Calculated properties

Crystal & Space group & Method & Result & measured \\
\hline
GaN & P42/mnm & PET-OMAD-S (machine-learned potential) & shear modulus (VRH average) 83.32 GPa; VRH Young's modulus 214.7 GPa; C11 248.7 GPa; C12 117.8 GPa; C13 113.7 GPa; C33 351.5 GPa & GaN (hexagonal, P63mc): shear modulus = 121 GPa (Voigt average of measured single-crystal stiffnesses), Young's modulus = 305 GPa (Voigt average of measured single-crystal stiffnesses) \\
LaYGa2 & Amm2 & SevenNet-l3i5 (machine-learned potential) & shear modulus (VRH average) 17.00 GPa; VRH Young's modulus 46.13 GPa; νH 0.357; isotropic aggregate VP 3.623 km/s; transverse sound velocity vt of the polycrystalline aggregate 1.710 km/s; θD from elastic constants 192.8 K & - \\
K₃RbBeSb₂ & #160 & SevenNet-l3i5+D3(BJ) (machine-learned potential) & shear modulus (VRH average) 3.86 GPa; VRH Young's modulus 10.58 GPa; C11 22.42 GPa; C12 10.03 GPa; C13 7.33 GPa; C33 28.09 GPa & - \\
CsNa2Sb & Fm-3m & PET-OMat-S (machine-learned potential) & shear modulus (VRH average) 6.24 GPa; VRH Young's modulus 16.64 GPa; C11 32.54 GPa; C12 8.67 GPa; C44 3.92 GPa; νH 0.333 & - \\
Ni₂AuZn & #65 & PET-OMat-S (machine-learned potential) & shear modulus (VRH average) 35.74 GPa; VRH Young's modulus 99.58 GPa; νH 0.393; isotropic aggregate VP 4.134 km/s; transverse sound velocity vt of the polycrystalline aggregate 1.735 km/s; θD from elastic constants 246.7 K & - \\
BaAuZnGe₂ & #107 & MACE-MPA-0 (machine-learned potential) & shear modulus (VRH average) 24.04 GPa; VRH Young's modulus 63.26 GPa; C11 82.17 GPa; C12 36.11 GPa; C13 47.32 GPa; C33 94.22 GPa & - \\
Al5As4Sb & I-4m2 & PET-MAD-S 1.6 (machine-learned potential) & shear modulus (VRH average) 37.07 GPa; VRH Young's modulus 93.24 GPa; C11 119.4 GPa; C12 25.31 GPa; C13 47.66 GPa; C33 97.25 GPa & - \\
B₄PAs₂Sb & #25 & PBEsol & shear modulus (VRH average) 120.4 GPa; VRH Young's modulus 278.8 GPa; νH 0.158; Vickers hardness (empirical model) 18.18 GPa; isotropic aggregate VP 7.619 km/s & - \\
Cs₂BiOF₅ & #107 & PBEsol & shear modulus (VRH average) 4.57 GPa; VRH Young's modulus 12.10 GPa; C11 18.78 GPa; C12 9.07 GPa; C13 8.08 GPa & - \\
YNi₃ZnAl & #10 & MACE-MPA-0 (machine-learned potential) & shear modulus (VRH average) 56.60 GPa; VRH Young's modulus 145.1 GPa; νH 0.281; isotropic aggregate VP 5.291 km/s; transverse sound velocity vt of the polycrystalline aggregate 2.918 km/s; θD from elastic constants 393.6 K & - \\
Al₆P₅As & #156 & PET-OMAD-S+D3(BJ) (machine-learned potential) & shear modulus (VRH average) 41.33 GPa; VRH Young's modulus 106.7 GPa; C11 148.5 GPa; C12 57.65 GPa; C13 47.92 GPa; C33 158.5 GPa & - \\
Zr₂PdIn & #123 & SevenNet-l3i5 (machine-learned potential) & shear modulus (VRH average) 28.14 GPa; VRH Young's modulus 75.32 GPa; C11 119.1 GPa; C12 61.80 GPa; C13 57.44 GPa; C33 108.0 GPa & - \\
Zr₃Ga & #223 & PET-OMAD-S (machine-learned potential) & shear modulus (VRH average) 41.17 GPa; VRH Young's modulus 108.2 GPa; C11 185.3 GPa; C12 52.34 GPa; C44 29.57 GPa; νH 0.314 & - \\
GaCoF₆ & #148 & MACE-MPA-0 (machine-learned potential) & shear modulus (VRH average) 42.24 GPa; VRH Young's modulus 95.30 GPa; C11 91.30 GPa; C12 -1.59 GPa; C13 28.82 GPa; C33 97.49 GPa & - \\
Pd₂SiGeS₈ & #2 & PET-OMAD-S+D3(BJ) (machine-learned potential) & shear modulus (VRH average) 35.88 GPa; VRH Young's modulus 88.94 GPa; ω_max(Γ) of the simulation cell 426.6 cm-1; excess enthalpy over a mechanical mixture of C2/m PdSiS₄ and C2/m PdGeS₄ 1.489 meV per atom; νH 0.240 & - \\
Ga3Al2BAs6 & P3m1 & PET-OMAD-S (machine-learned potential) & shear modulus (VRH average) 39.74 GPa; VRH Young's modulus 100.7 GPa; C11 128.1 GPa; C12 46.09 GPa; C13 37.16 GPa; C33 152.0 GPa & - \\
rock-salt CsF & #225 & PBEsol & shear modulus (VRH average) 10.95 GPa; VRH Young's modulus 28.81 GPa; C11 50.34 GPa; C12 13.80 GPa; C44 7.68 GPa; νH 0.315 & shear modulus = 9.61 GPa (NaCl structure, polycrystal, 298 K, Voigt-Reuss-Hill average of single-crystal constants, from single-crystal elastic constants), Young's modulus = 25.41 GPa (NaCl structure, polycrystal, 298 K, Voigt-Reuss-Hill average of single-crystal constants, from single-crystal elastic constants), C11 = 44.06 GPa (NaCl structure, single crystal, 298 K, adiabatic, ultrasonic), C12 = 13.8 GPa (NaCl structure, single crystal, 298 K, adiabatic, ultrasonic), C44 = 7.03 GPa (NaCl structure, single crystal, 298 K, adiabatic, ultrasonic), Poisson's ratio = 0.318 (Voigt-Reuss-Hill average of Haussühl's measured elastic constants) \\
LiLuRuH₆ & #216 & PET-OMAD-S (machine-learned potential) & shear modulus (VRH average) 37.74 GPa; VRH Young's modulus 96.45 GPa; C11 116.6 GPa; C12 50.22 GPa; C44 41.13 GPa; νH 0.278 & - \\
BaSrPd₂Al₄ & #38 & PET-OMAD-S (machine-learned potential) & shear modulus (VRH average) 30.40 GPa; VRH Young's modulus 77.04 GPa; νH 0.267; isotropic aggregate VP 4.391 km/s; transverse sound velocity vt of the polycrystalline aggregate 2.475 km/s; θD from elastic constants 288.9 K & - \\
Hf₃Zn₂CdGa₆ & #12 & PET-OMat-S (machine-learned potential) & shear modulus (VRH average) 48.15 GPa; VRH Young's modulus 123.5 GPa; ω_max(Γ) of the simulation cell 201.8 cm-1; excess enthalpy over a mechanical mixture of P4/mmm HfZnGa₂ and P4/mmm HfCdGa₂ 8.073 meV per atom; νH 0.282; isotropic aggregate VP 4.075 km/s & - \\
Ca₄TeSF₄ & #12 & PBEsol & shear modulus (VRH average) 27.54 GPa; VRH Young's modulus 68.39 GPa; νH 0.242; isotropic aggregate VP 4.853 km/s; transverse sound velocity vt of the polycrystalline aggregate 2.833 km/s & - \\
ScGeSe₃ & #148 & rVV10 & shear modulus (VRH average) 18.30 GPa; VRH Young's modulus 46.24 GPa; C11 91.58 GPa; C12 23.88 GPa; C13 13.62 GPa; C33 37.85 GPa & - \\
Al₂BP₃ & #119 & PBEsol & shear modulus (VRH average) 58.34 GPa; VRH Young's modulus 147.4 GPa; C11 188.3 GPa; C12 37.15 GPa; C13 72.96 GPa & - \\
RuIr₇ & #225 & PBEsol & shear modulus (VRH average) 248.8 GPa; VRH Young's modulus 613.5 GPa; C11 647.5 GPa; C12 250.9 GPa; C44 289.5 GPa; νH 0.233 & - \\